DFT results

Q: What does PBEsol+SOC give for Mg₂Pt₉Ir (P4/mmm) (remark: doubtful)?
A: The total magnetic moment per atom is 0.08 μB per atom.

Q: What does DFT-PBEsol give for Na2AuCoO4 (Pm) (+1% biaxial strain in the (100) plane)?
A: The a-axis lattice constant is 3.623 angstrom, the b is 5.652 angstrom, the cell parameter along the c axis is 5.842 angstrom, the density is 5.342 g/cm³, the ⟨dNN⟩ is 1.984 angstrom and the minimum first-shell distance around Na is 2.342 angstrom.

Q: What does rev-vdW-DF2 give for titanium diselenide (P6₃mc) (-3% biaxial strain in the (0001) plane)?
A: The mean atomic volume is 21.1 A^3/atom.
As measured, unstrained TiSe2 (P-3m1) has a volume of 21.80 Å³/atom (diffraction).

Task: estimate the DFT (r2SCAN) result for zinc selenide (I4/m).
Answer: computed minimum vertical band gap 1.898 eV
When ZnSe (cubic, F-43m) is measured, the band gap is 2.67 eV (300 K).

Task: estimate the SCAN result for wolframite-type scandium tantalate (-2.4% uniaxial strain along [010]).
Answer: computed minimum vertical band gap 4.544 eV

Task: estimate the DFT (LDA) result for Rh (Fm-3m).
Answer: DOS within ~0.2 eV of EF 1.259 states/eV per atom, mean Fermi speed 6.331 10⁵ m/s, modulus of rigidity (Hill average) 186.1 GPa, E_VRH 470.4 GPa, elastic stiffness c11 515.0 GPa and elastic stiffness c12 240.3 GPa
Experiment gives it a shear modulus of 149 GPa, a Young's modulus of 372 GPa (298 K), a C11 of 413 GPa (single crystal) and a C12 of 194 GPa (fcc, 300 K).

Task: estimate the TM result for Ta₆WMo (I4/mmm) (+1% biaxial strain in the (110) plane).
Answer: DOS within ~0.2 eV of EF 1.111 states/eV per atom

Task: estimate the DFT (r2SCAN) result for In₅GaN₂As₄ (Cm) (-2% biaxial strain in the (010) plane).
Answer: longest As–X distance (X = first-shell neighbor) 2.762 angstrom and ε⊥ (normal to the (010) plane) 2.115 %

Q: What does PET-OMat-S (machine-learned potential) give for TiMoNiAl5 (P2)?
A: The mean atomic volume is 14.8 A^3/atom.

Task: estimate the PBEsol+SOC result for Hf₅Cd₄Al (P4/mmm).
Answer: formation energy -0.10 eV/atom

Q: What does PET-OMat-S (machine-learned potential) give for AlGa₅N₅As (P6̄m2) (remark: doubtful: it includes the strain energy of another functional's geometry)?
A: The formation energy is 0.20 eV/atom.

Q: What does DFT-PBEsol give for TaW2Mo8 (C2/m)?
A: The computed Eg is 0.00 eV.

Q: What does HSE12 give for Rh₅Al₃ (Cmmm) (+2% biaxial strain in the (010) plane)?
A: The mean atomic volume is 13.6 A^3/atom.

Q: What does DFT (r2SCAN) give for Ga₇N₂P₅ (I4̄m2) (+2.25% uniaxial strain along [001], other dimensions held)?
A: The me* is 0.11 m0.

Q: What does DFT (r2SCAN) give for tantalum hemicarbide (I4/mcm) (on the lattice of Mn2C)?
A: The DOS within ~0.2 eV of EF is 0.293 states/eV per atom.

Task: estimate the HSE06+D3 result for Sc₂H₂FBr₃ (P3m1) (+6.75% shear strain between [11-20] and [0001]).
Answer: computed minimum vertical band gap 4.098 eV, strain energy per atom 0.930 meV atom⁻¹ and shear stress 0.194 GPa

Task: estimate the WC result for a freestanding sheet of In₂Si₂P₃Br₃ (remark: doubtful).
Answer: valence band maximum below the vacuum level 5.75 eV

Q: What does DFT (r2SCAN) give for rutile molybdenum dioxide (+1.5% biaxial strain in the (110) plane, other dimensions held)?
A: The ⟨dNN⟩ is 2.017 angstrom, the minimum first-shell distance around Mo is 2.003 angstrom and the longest Mo–X distance (X = first-shell neighbor) is 2.072 angstrom.

Q: What does hybrid DFT (HSE06) give for CsCuAs (C2/m) (-0.5% biaxial strain in the (100) plane)?
A: The DOS within ~0.2 eV of EF is 0.276 states/eV per atom.

Task: estimate the DFT (r2SCAN) result for Nb₃TiC₂Ge₂ (P3m1).
Answer: elastic stiffness c33 290.2 GPa, elastic stiffness c44 157.5 GPa, ν (Hill average) 0.297, polycrystalline longitudinal sound velocity 6.540 km s⁻¹, isotropic aggregate VS 3.516 km s⁻¹ and Debye temperature from elastic constants 483.9 K

Task: estimate the DFT (r2SCAN) result for La2Ga2In2O (I4/mmm).
Answer: formation energy -0.92 eV/atom

Task: estimate the TASK result for BaZrN₂ (P4/nmm) (+3% uniaxial strain along [001]).
Answer: hole effective mass mh* harmonically averaged over directions 0.624 m0

Q: What does DFT (r2SCAN) give for Fe₂PdPtTe₈ (C2/m) (+1% biaxial strain in the (001) plane) (remark: doubtful: the cells may be in different spin or electronic states, so their differences needn't come from the stated change)?
A: The total magnetic moment per atom is 0.33 μB per atom.

Q: What does r2SCAN+D3(BJ) give for W₂S₃Se (R3m) (R3m order with 20% unlike pairs)?
A: The a-axis lattice constant is 3.200 angstrom, the cell parameter along the c axis is 75.39 angstrom, the density is 8.088 g/cm³ and the ⟨dNN⟩ is 2.426 angstrom.

Task: estimate the HISS result for Ba₅Mg (Cmmm).
Answer: DOS within ~0.2 eV of EF 1.137 states/eV per atom, modulus of rigidity (Hill average) 5.66 GPa, E_VRH 14.12 GPa, total energy with respect to the C2/m structure 30.24 meV atom⁻¹, ν (Hill average) 0.247 and polycrystalline longitudinal sound velocity 2.232 km s⁻¹

Task: estimate the hybrid DFT (HSE06) result for Sc₄IrAg₂Zn (R3̄m) (at 12 GPa).
Answer: computed Eg 0.00 eV

Q: What does rev-vdW-DF2 give for LiYI₄ (P1̄)?
A: The me* is 1.11 m0.

Q: What does DFT (LDA) give for Si7C (Pm)?
A: The computed Eg is 0.00 eV.

Q: What does r2SCAN+rVV10 give for TaW₄Co₄ (I4/mmm)?
A: The formation energy is 0.31 eV/atom.

Q: What does DFT (r2SCAN) give for KAlSiO₄ (I4̄) (-1.5% biaxial strain in the (001) plane)?
A: The computed minimum vertical band gap is 5.412 eV.

Task: estimate the DFT (r2SCAN) result for Au2CuPbTe4 (I-42m).
Answer: formation energy -0.09 eV/atom

Task: estimate the DFT-PBEsol result for Ge2SSeTe2 (P2).
Answer: formation energy -0.11 eV/atom